Simulation summary

At the PBE+U level, CdV3PbO9 (Cc) shows a length of lattice vector a of 7.514 Å, a unit-cell parameter b of 17.12 Å, a unit-cell edge length c of 7.061 Å and an interaxial angle β in the conventional cell of 121.7 deg.

At the r2SCAN level, the magnesium zirconium oxide MgZrO₃ (Cm) (-1.2% equibiaxial strain in (001)) shows a length of lattice vector a of 14.90 Å, a unit-cell parameter b of 3.172 Å, a unit-cell edge length c of 7.773 Å, a D_calc of 4.564 g/cm^3, an average nearest-neighbor distance of 2.014 Å and a min. Zr–1NN distance of 1.984 Å.

Measurements on Si3N4 (Fd-3m) find a = 7.735 Å (cubic spinel (c-Si3N4), 300 K, synchrotron x-ray powder diffraction) and a density of 3.93 g/cm³ (γ, structural data). According to PBEsol, spinel Si₃N₄ has a length of lattice vector a of 7.746 Å, a D_calc of 4.009 g/cm^3, an average nearest-neighbor distance of 1.807 Å and a shortest interatomic distance involving Si of 1.777 Å.

Experiment gives unstrained ZnMn2Te4 (spinel, Fd-3m) a = 11 Å (sample contains ZnTe and unknown impurity, X-ray diffraction). According to PBE, ZnMn2Te4 (Fd-3m) (+0.75% biaxial strain in the (111) plane) has a length of lattice vector a of 11.53 Å, a D_calc of 5.949 g/cm^3, an average nearest-neighbor distance of 2.705 Å, a min. Zn–1NN distance of 2.671 Å, a first-shell Zn bond distance (max.) of 2.678 Å and an ε⊥ (normal to the (111) plane) of -0.608 %.

As measured, CaSO4 (anhydrite, Cmcm) has a density of 2.9 g/cm³ (given as specific gravity). At the PBE level, CaSO₄ (F4̄3m) shows a length of lattice vector a of 8.525 Å, a D_calc of 1.459 g/cm^3, an average nearest-neighbor distance of 1.604 Å, a min. O–1NN distance of 1.483 Å and a first-shell O bond distance (max.) of 1.483 Å.

According to PBE+D3(BJ), the hafnium zirconium sulfide Hf₂ZrS₆ (R3̄) (+1% equibiaxial strain in (0001)) has a length of lattice vector a of 6.315 Å, a unit-cell edge length c of 17.16 Å, a D_calc of 5.385 g/cm^3, an average nearest-neighbor distance of 2.545 Å, a min. Zr–1NN distance of 2.565 Å and a first-shell Zr bond distance (max.) of 2.565 Å.

At the PBE level, the iron gallium arsenide Fe₆GaAs (P6̄m2) (FM ordering) shows a length of lattice vector a of 5.155 Å, a unit-cell edge length c of 4.226 Å, a D_calc of 8.190 g/cm^3 and an average nearest-neighbor distance of 2.514 Å.

At the PBEsol level, the Ti-Ta-W compound TiTaW (Imma) (ε_[001] = -3.6%, uniaxial) shows a length of lattice vector a of 5.212 Å, a unit-cell parameter b of 5.343 Å, a unit-cell edge length c of 7.098 Å, a D_calc of 13.87 g/cm^3, an average nearest-neighbor distance of 2.703 Å and a min. Ta–1NN distance of 2.960 Å.

In the lab, unstrained Rb2SiF6 (Fm-3m) shows a density of 3.33 g/cm³. In the lab, unstrained Rb2SiF6 (J1_1 (K2PtCl6 type), Fm-3m) shows a = 8.47 Å (diffraction). At the PBEsol level, Rb2SiF6 (Fm-3m) (+0.5% uniaxial strain along [111]) shows a length of lattice vector a of 8.412 Å, a D_calc of 3.493 g/cm^3, an average nearest-neighbor distance of 1.990 Å, a min. Rb–1NN distance of 2.994 Å, a first-shell Rb bond distance (max.) of 3.009 Å and an average lateral strain of -0.163 %.

At the PBE level, Sc₂ZrGeO₇ (Cmc2₁) shows a length of lattice vector a of 3.521 Å, a unit-cell parameter b of 28.95 Å, a unit-cell edge length c of 5.262 Å, a D_calc of 4.530 g/cm^3 and an average nearest-neighbor distance of 1.953 Å.

At the r2SCAN level, Nb₂CN (C2/m) shows a length of lattice vector a of 13.71 Å, a unit-cell parameter b of 3.150 Å, a unit-cell edge length c of 6.315 Å, a D_calc of 7.946 g/cm^3, an average nearest-neighbor distance of 2.183 Å and an interaxial angle β in the conventional cell of 103.2 deg.

In the lab, unstrained AgGaSe2 (chalcopyrite, I-42d) shows a = 5.985, c = 10.9 Å (298 K) and a density of 5.7 g/cm³ (298 K). According to PBEsol, chalcopyrite AgGaSe₂ (-1.2% equibiaxial strain in (001)) has a length of lattice vector a of 5.845 Å, a unit-cell edge length c of 11.30 Å, a D_calc of 5.774 g/cm^3, an average nearest-neighbor distance of 2.464 Å, a min. Ga–1NN distance of 2.423 Å and a first-shell Ga bond distance (max.) of 2.423 Å.

According to PBEsol, the tungsten molybdenum nitride WMoN₂ (P3̄m1) (+2% equibiaxial strain in (112̄0)) has a length of lattice vector a of 2.862 Å, a unit-cell edge length c of 5.802 Å, a D_calc of 12.64 g/cm^3, an average nearest-neighbor distance of 2.184 Å, a min. W–1NN distance of 2.182 Å and a first-shell W bond distance (max.) of 2.188 Å.

According to PBEsol, Li₄ZrTiSi₂O₁₀ (P4mm) (-1.2% equibiaxial strain in (001)) has a length of lattice vector a of 6.511 Å, a unit-cell edge length c of 4.425 Å, a D_calc of 3.390 g/cm^3, an average nearest-neighbor distance of 1.768 Å, a min. Ti–1NN distance of 1.703 Å and a first-shell Ti bond distance (max.) of 1.703 Å.

According to LDA, WTeO₃Se₃ (Cmm2) (2 GPa) has a length of lattice vector a of 7.660 Å, a unit-cell parameter b of 9.326 Å, a unit-cell edge length c of 5.340 Å, a D_calc of 5.192 g/cm^3, an average nearest-neighbor distance of 2.098 Å and a min. W–1NN distance of 1.722 Å.

Experimentally, Cs3Sb2Cl9 (P321) at ambient pressure has a = 7.633, c = 9.345 Å (diffraction). At the PBEsol level, α-Cs₃Sb₂Cl₉ (P321) (4 GPa) shows a length of lattice vector a of 7.046 Å, a unit-cell edge length c of 8.804 Å, a D_calc of 4.218 g/cm^3, an average nearest-neighbor distance of 2.750 Å, a min. Cl–1NN distance of 2.485 Å and a first-shell Cl bond distance (max.) of 2.680 Å.

According to r2SCAN, the yttrium indium nitride Y₃InN₄ (R3̄m) (ε_[0001] = -1.6%, uniaxial) has a length of lattice vector a of 3.454 Å, a unit-cell edge length c of 32.52 Å, a D_calc of 6.486 g/cm^3, an average nearest-neighbor distance of 2.404 Å, a min. Y–1NN distance of 2.392 Å and a first-shell Y bond distance (max.) of 2.438 Å.

At the PBE+D3(BJ) level, WVS2Te2 (P3m1) (+1.5% biaxial strain in the (0001) plane) shows a length of lattice vector a of 3.376 Å, a unit-cell edge length c of 12.52 Å, a D_calc of 7.444 g/cm^3, an average nearest-neighbor distance of 2.499 Å, a min. V–1NN distance of 2.354 Å and a first-shell V bond distance (max.) of 2.354 Å.

According to PBEsol, In3GaP4 (Cm) has a length of lattice vector a of 13.53 Å, a unit-cell parameter b of 4.073 Å, a unit-cell edge length c of 7.073 Å, a D_calc of 4.655 g/cm^3, an average nearest-neighbor distance of 2.450 Å and an interaxial angle β in the conventional cell of 99.91 deg.

Experiment gives ScTlS2 (P63/mmc) a = 3.761, c = 14.942 Å (powder). According to r2SCAN, the scandium thallium sulfide ScTlS₂ (P6₃/mmc) has a length of lattice vector a of 3.789 Å, a unit-cell edge length c of 14.96 Å, a D_calc of 5.596 g/cm^3 and an average nearest-neighbor distance of 2.753 Å.

Experiment gives unstrained BaTiO3 (tetragonal perovskite, P4mm) a = 3.99, c = 4.04 Å. Experiment gives unstrained BaTiO3 (tetragonal, P4mm) a density of 6.02 g/cm³ (calculated from crystal structure). According to PBEsol, tetragonal BaTiO3 (P4mm) (+0.5% biaxial strain in the (001) plane) has a length of lattice vector a of 3.987 Å, a unit-cell edge length c of 4.044 Å, a D_calc of 6.023 g/cm^3, an average nearest-neighbor distance of 2.095 Å, a min. Ti–1NN distance of 1.844 Å and a first-shell Ti bond distance (max.) of 2.200 Å.

According to PBE, the molybdenum nickel phosphide Mo₂NiP (C2/m) has a length of lattice vector a of 11.31 Å, a unit-cell parameter b of 8.532 Å, a unit-cell edge length c of 4.785 Å and an interaxial angle β in the conventional cell of 113.8 deg.

According to PBE, the tantalum niobium oxide TaNbO₅ (Pm) (ε_[001] = -0.75%, uniaxial) has a length of lattice vector a of 3.874 Å, a unit-cell parameter b of 3.880 Å, a unit-cell edge length c of 6.787 Å, a D_calc of 5.963 g/cm^3, an average nearest-neighbor distance of 1.932 Å and a min. Nb–1NN distance of 1.873 Å.

At the PBE level, the zirconium niobium nitride Zr₂NbN₃ (I4/mmm) shows a length of lattice vector a of 3.204 Å, a unit-cell edge length c of 13.66 Å, a D_calc of 7.515 g/cm^3, an average nearest-neighbor distance of 2.236 Å, a min. Nb–1NN distance of 2.266 Å and a first-shell Nb bond distance (max.) of 2.294 Å.

At the PBE level, the titanium tin sulfide TiSnS₄ (Imma) (-1.5% equibiaxial strain in (001)) shows a length of lattice vector a of 6.876 Å, a unit-cell parameter b of 7.324 Å, a unit-cell edge length c of 10.52 Å, a D_calc of 3.696 g/cm^3, an average nearest-neighbor distance of 2.476 Å and a min. Sn–1NN distance of 2.556 Å.

According to PBEsol, Ag2PbSnS4 (C2/m) (+1.6% uniaxial strain along [100]) has a length of lattice vector a of 12.68 Å, a unit-cell parameter b of 3.847 Å, a unit-cell edge length c of 6.780 Å, a D_calc of 6.859 g/cm^3, an average nearest-neighbor distance of 2.676 Å and a min. Ag–1NN distance of 2.642 Å.

At the r2SCAN level, the Y-Ta-Ag-Cu compound YTaAg₂Cu₈ (R3m) (+2% equibiaxial strain in (0001)) shows a length of lattice vector a of 5.004 Å, a unit-cell edge length c of 23.83 Å, a D_calc of 9.582 g/cm^3, an average nearest-neighbor distance of 2.559 Å, a min. Y–1NN distance of 2.933 Å and a first-shell Y bond distance (max.) of 3.081 Å.

In the lab, Se (metallic, P3121) at ambient pressure shows a density of 4.79 g/cm³ (298 K). According to r2SCAN, Se (C2/m) (3 GPa) has a length of lattice vector a of 6.741 Å, a unit-cell parameter b of 3.753 Å, a unit-cell edge length c of 5.181 Å, a D_calc of 6.006 g/cm^3, an average nearest-neighbor distance of 2.632 Å and a min. Se–1NN distance of 2.611 Å.

At the PBEsol level, the lithium tantalum oxide Li₇TaO₆ (R3) (ε_[11̄00] = +0.75%, uniaxial) shows a length of lattice vector a of 5.560 Å, a unit-cell edge length c of 14.53 Å, a D_calc of 4.190 g/cm^3, an average nearest-neighbor distance of 1.923 Å, a min. Ta–1NN distance of 1.986 Å and a first-shell Ta bond distance (max.) of 2.032 Å.

According to LDA, Pb₄SSeTe₂ (C2/m) (ε_[100] = -0.75%, uniaxial) has a length of lattice vector a of 14.33 Å, a unit-cell parameter b of 4.378 Å, a unit-cell edge length c of 7.570 Å, a D_calc of 8.486 g/cm^3, an average nearest-neighbor distance of 3.020 Å and a min. S–1NN distance of 2.956 Å.

Experimentally, unstrained Hf2Au (I4/mmm) has a = 3.231, c = 11.606 Å (X-ray powder diffraction). At the PBE level, Hf2Au (I4/mmm) (+1.5% biaxial strain in the (001) plane) shows a length of lattice vector a of 3.295 Å, a unit-cell edge length c of 11.47 Å, a D_calc of 14.77 g/cm^3, an average nearest-neighbor distance of 2.981 Å, a min. Au–1NN distance of 2.981 Å and a first-shell Au bond distance (max.) of 3.295 Å.

At the PBEsol level, the zirconium carbide Zr₃C₂ (P6₃/mmc) (4 GPa) shows a length of lattice vector a of 3.271 Å, a unit-cell edge length c of 16.23 Å, a D_calc of 6.577 g/cm^3, an average nearest-neighbor distance of 2.245 Å, a min. C–1NN distance of 2.220 Å and a first-shell C bond distance (max.) of 2.348 Å.